First-principles data

At the DFT (PBEsol) level, Hf4TeSe3 [P1] shows a cell volume per atom of 19.8 Å^3/atom.
According to optPBE-vdW, Hg2CdSTe2 [I-4m2] has a cell volume per atom of 33.7 Å^3/atom.
Experimentally, SiBr4 (P21/c) at ambient pressure has a volume of 33.91 Å³/atom (147 K, diffraction). At the PET-MAD-S 1.6+D3(BJ) (machine-learned potential) level, silicon tetrabromide (SiBr4) [I-43m] (external pressure of 1 GPa) shows a cell volume per atom of 34.1 Å^3/atom.
At the HSE12s level, Cu5Fe [Cmmm] shows a cell volume per atom of 12.7 Å^3/atom.
According to SevenNet-l3i5+D3(BJ) (machine-learned potential), CuAlTiSe4 [I-4] has a cell volume per atom of 23.0 Å^3/atom.
At the PET-OMAD-S (machine-learned potential) level, InAl6P6Sb [R3m] shows a cell volume per atom of 22.2 Å^3/atom.
Experimentally, unstrained Ba3SrNb2O9 (P63/mmc) has a volume of 16.33 Å³/atom (diffraction). According to MACE-MPA-0 (machine-learned potential), Ba3SrNb2O9 [P-3m1] (+2.4% uniaxial strain along [11-20]) has a cell volume per atom of 16.5 Å^3/atom.
At the r2SCAN meta-GGA level, Sn2Si3 [Imma] shows a cell volume per atom of 25.5 Å^3/atom.
According to r2SCAN meta-GGA, Mo5Cr [C2/m] has a cell volume per atom of 15.0 Å^3/atom.
According to rSCAN, Zn5STe4 [I-4] has a cell volume per atom of 26.3 Å^3/atom.
At the SevenNet-l3i5 (machine-learned potential) level, Sc2SbS [R-3m] shows a cell volume per atom of 21.5 Å^3/atom.
At the PET-OMat-S (machine-learned potential) level, V11Cu [Immm] shows a cell volume per atom of 13.3 Å^3/atom.